Simulation summary

With DFT-PBEsol, we obtain for BaSr2Mn3O9 in P-3m1 (remark: not the ground state) a ρ_calc of 6.165 g/cm³, a mean nearest-neighbour distance of 2.062 Å, a lattice parameter a of 5.406 Å, a unit-cell edge length c of 6.613 Å and a ⟨d_NN⟩ (Mn site, 6-fold coordination) of 1.911 Å.
Calculations on Ru3Ga2Sb2 in C2/m with DFT-PBE yield a ρ_calc of 8.536 g/cm³, a mean nearest-neighbour distance of 2.577 Å, a lattice parameter a of 12.60 Å, a b of 4.072 Å, a unit-cell edge length c of 5.515 Å and a lattice parameter β (conventional cell) of 109.4 degrees.
Calculations on ordered Sn0.25Si0.25Ge0.5 in P3m1 (ordered P3m1 structure with 17% unlike-atom pairs) with DFT-PBE yield a ρ_calc of 4.694 g/cm³, a mean nearest-neighbour distance of 2.513 Å, a lattice parameter a of 4.179 Å and a unit-cell edge length c of 20.50 Å.
With DFT (LDA), we obtain for Co2PtSi6 in P-3m1 a ρ_calc of 6.631 g/cm³, a mean nearest-neighbour distance of 2.281 Å, a lattice parameter a of 3.780 Å, a unit-cell edge length c of 9.743 Å and a ⟨d_NN⟩ (Pt site, 8-fold coordination) of 2.481 Å.
Calculations on Pt3Zn3AlSn in Amm2 with DFT-PBE yield a ρ_calc of 12.04 g/cm³, a mean nearest-neighbour distance of 2.621 Å, a lattice parameter a of 4.224 Å, a b of 7.322 Å, a unit-cell edge length c of 8.268 Å and a ⟨d_NN⟩ (Al site, 10-fold coordination) of 2.760 Å.
Calculations on ThSbTe in P4/nmm with DFT-r2SCAN yield a ρ_calc of 8.802 g/cm³, a mean nearest-neighbour distance of 3.242 Å, a lattice parameter a of 4.450 Å, a unit-cell edge length c of 9.175 Å and a ⟨d_NN⟩ (Sb site, 8-fold coordination) of 3.214 Å.
Calculations on TaAl in P4/mmm with DFT-PBEsol yield a ρ_calc of 10.54 g/cm³, a mean nearest-neighbour distance of 2.802 Å, a lattice parameter a of 2.802 Å, a unit-cell edge length c of 4.175 Å and a ⟨d_NN⟩ (Ta site, 12-fold coordination) of 2.853 Å.
Calculations on InSc2N3 in P-3m1 with DFT-PBE yield a ρ_calc of 5.675 g/cm³, a mean nearest-neighbour distance of 2.273 Å, a lattice parameter a of 3.255 Å, a unit-cell edge length c of 7.870 Å and a ⟨d_NN⟩ (In site, 6-fold coordination) of 2.336 Å.
With DFT-PBEsol, we obtain for TiSn3O8 in Pmmm a ρ_calc of 7.041 g/cm³, a mean nearest-neighbour distance of 2.140 Å, a lattice parameter a of 3.502 Å, a b of 5.009 Å, a unit-cell edge length c of 7.151 Å and a ⟨d_NN⟩ (Ti site, 8-fold coordination) of 2.124 Å.
With DFT-PBE, we obtain for monoclinic Ba2BiTaO6 a ρ_calc of 7.774 g/cm³, a mean nearest-neighbour distance of 2.193 Å, a lattice parameter a of 10.56 Å, a b of 6.107 Å, a unit-cell edge length c of 6.166 Å and a lattice parameter β (conventional cell) of 125.2 degrees.
With DFT-r2SCAN, we obtain for HgZn5STe5 in P3m1 a ρ_calc of 5.895 g/cm³, a mean nearest-neighbour distance of 2.591 Å, a lattice parameter a of 4.285 Å, a unit-cell edge length c of 21.21 Å and a ⟨d_NN⟩ (Hg site, 4-fold coordination) of 2.780 Å.
With DFT-PBEsol, we obtain for Ru2CoSn in Fm-3m a ρ_calc of 11.04 g/cm³, a mean nearest-neighbour distance of 2.647 Å, a lattice parameter a of 6.114 Å and a ⟨d_NN⟩ (Co site, 8-fold coordination) of 2.647 Å.
With DFT-PBE, we obtain for PdAuCu2Sn2 in Cmmm a ρ_calc of 10.30 g/cm³, a mean nearest-neighbour distance of 2.692 Å, a lattice parameter a of 5.661 Å, a b of 13.33 Å and a unit-cell edge length c of 5.709 Å.
Calculations on ordered Cd0.2Zn0.8S in I-4m2 with DFT-PBEsol yield a ρ_calc of 4.379 g/cm³, a mean nearest-neighbour distance of 2.344 Å, a lattice parameter a of 3.842 Å, a unit-cell edge length c of 27.45 Å and a ⟨d_NN⟩ (S site, 4-fold coordination) of 2.363 Å.
Calculations on akimotoite (MgSiO3) in R-3 with DFT-PBEsol yield a ρ_calc of 3.773 g/cm³, a mean nearest-neighbour distance of 1.818 Å, a lattice parameter a of 4.748 Å, a unit-cell edge length c of 13.58 Å and a shortest distance between magnesium and a neighbouring atom of 1.996 Å. Experiment gives MgSiO3 (R-3) a density of 3.82 g/cm³ (ilmenite, single crystal) and a = 4.746, c = 13.511 Å (akimotoite (ilmenite type), 298 K, X-ray diffraction).
With DFT-PBEsol, we obtain for V2TaWC4 in C2/m a ρ_calc of 10.98 g/cm³, a mean nearest-neighbour distance of 2.090 Å, a lattice parameter a of 9.946 Å, a b of 3.022 Å, a unit-cell edge length c of 5.261 Å and a lattice parameter β (conventional cell) of 99.97 degrees.
Calculations on LaPd2As2 in P4/mmm with DFT-PBE yield a ρ_calc of 8.257 g/cm³, a mean nearest-neighbour distance of 2.723 Å, a lattice parameter a of 4.235 Å, a unit-cell edge length c of 5.624 Å and a ⟨d_NN⟩ (La site, 16-fold coordination) of 3.399 Å.
With DFT-PBE, we obtain for CuAsO2 in Immm (at p = 4 GPa) a ρ_calc of 4.833 g/cm³, a mean nearest-neighbour distance of 1.816 Å and a shortest distance between copper and a neighbouring atom of 1.830 Å.
Calculations on ZnSnO3 in Pca21 with DFT-PBEsol yield a ρ_calc of 6.933 g/cm³, a mean nearest-neighbour distance of 2.019 Å, a lattice parameter a of 5.264 Å, a b of 8.028 Å, a unit-cell edge length c of 5.262 Å and a ⟨d_NN⟩ (Zn site, 5-fold coordination) of 2.111 Å.
Calculations on Ag2ZnO4 in I41/a with DFT-PBEsol yield a ρ_calc of 7.165 g/cm³, a mean nearest-neighbour distance of 2.004 Å, a lattice parameter a of 5.572 Å, a unit-cell edge length c of 10.31 Å and a ⟨d_NN⟩ (Ag site, 4-fold coordination) of 2.000 Å.
With DFT-PBEsol, we obtain for InAl2AsSb2 in Cm a ρ_calc of 4.728 g/cm³, a mean nearest-neighbour distance of 2.567 Å, a lattice parameter a of 14.32 Å, a b of 4.317 Å, a unit-cell edge length c of 6.107 Å and a lattice parameter β (conventional cell) of 115.0 degrees.
Calculations on EuRu4P12 in Im-3 with DFT (LDA) yield a ρ_calc of 6.085 g/cm³, a mean nearest-neighbour distance of 2.330 Å, a lattice parameter a of 7.971 Å and a ⟨d_NN⟩ (Eu site, 20-fold coordination) of 3.226 Å. Experimentally, EuRu4P12 (Im-3) has a = 8.041 Å (X-ray diffraction).
Calculations on TaNb2C3 in Immm with DFT-PBEsol yield a ρ_calc of 10.14 g/cm³, a mean nearest-neighbour distance of 2.216 Å, a lattice parameter a of 3.145 Å, a b of 4.446 Å, a unit-cell edge length c of 9.438 Å and a ⟨d_NN⟩ (C site, 6-fold coordination) of 2.224 Å.
With DFT-PBE, we obtain for In4B3P7 in R3m a ρ_calc of 4.260 g/cm³, a mean nearest-neighbour distance of 2.214 Å, a lattice parameter a of 3.776 Å, a unit-cell edge length c of 67.11 Å and a ⟨d_NN⟩ (B site, 4-fold coordination) of 2.182 Å.
Calculations on L12 ScAl3 in Pm-3m ((001) plane strained biaxially by -1.5%) with DFT-PBE yield a ρ_calc of 3.091 g/cm³, a mean nearest-neighbour distance of 2.860 Å, a shortest Sc–neighbor distance in the first coordination shell of 2.860 Å, a d_max from Sc to its first coordination shell of 2.892 Å and a lattice strain perpendicular to the (001) planes of 0.706 %. In experiments on unstrained ScAl3 (Pm-3m), the density is 3.032 g/cm³ (X-ray density).
Calculations on NbWCrSi6 in I4mm with DFT-PBE yield a ρ_calc of 6.803 g/cm³, a mean nearest-neighbour distance of 2.549 Å, a lattice parameter a of 3.201 Å, a unit-cell edge length c of 23.68 Å and a ⟨d_NN⟩ (Cr site, 10-fold coordination) of 2.560 Å.
With DFT-r2SCAN, we obtain for wurtzite CdTe in P63mc a ρ_calc of 5.634 g/cm³, a mean nearest-neighbour distance of 2.841 Å, a lattice parameter a of 4.635 Å, a unit-cell edge length c of 7.603 Å and a ⟨d_NN⟩ (Te site, 4-fold coordination) of 2.843 Å. As measured, CdTe (P63mc) has a density of 5.9 g/cm³ (wurtzite, 300 K) and a = 4.57, c = 7.47 Å.
With DFT-PBE, we obtain for tetragonal PbTiO3 in P4mm a ρ_calc of 7.146 g/cm³, a mean nearest-neighbour distance of 1.990 Å, a lattice parameter a of 3.840 Å, a unit-cell edge length c of 4.775 Å and a shortest distance between lead and a neighbouring atom of 2.482 Å. Experiment gives PbTiO3 (P4mm) a density of 7.94 g/cm³ and a = 3.902, c = 4.147 Å (tetragonal).
Calculations on Ta2CuAl in Pmmm with DFT-r2SCAN yield a ρ_calc of 11.96 g/cm³, a mean nearest-neighbour distance of 2.762 Å, a lattice parameter a of 2.833 Å, a b of 3.991 Å, a unit-cell edge length c of 5.556 Å and a ⟨d_NN⟩ (Ta site, 12-fold coordination) of 2.811 Å.
With DFT-PBEsol, we obtain for Cu2AuSn in F-43m a ρ_calc of 11.69 g/cm³, a mean nearest-neighbour distance of 2.733 Å, a lattice parameter a of 6.313 Å and a ⟨d_NN⟩ (Au site, 8-fold coordination) of 2.733 Å.
With DFT-PBEsol, we obtain for CSi2N4 in P21/m a ρ_calc of 3.269 g/cm³, a mean nearest-neighbour distance of 1.578 Å, a lattice parameter a of 7.197 Å, a b of 2.757 Å, a unit-cell edge length c of 7.292 Å and a lattice parameter β (conventional cell) of 119.3 degrees.
Calculations on TaGeSi in I4mm with DFT-PBEsol yield a ρ_calc of 10.29 g/cm³, a mean nearest-neighbour distance of 2.708 Å, a lattice parameter a of 3.309 Å, a unit-cell edge length c of 8.302 Å and a ⟨d_NN⟩ (Ta site, 10-fold coordination) of 2.727 Å.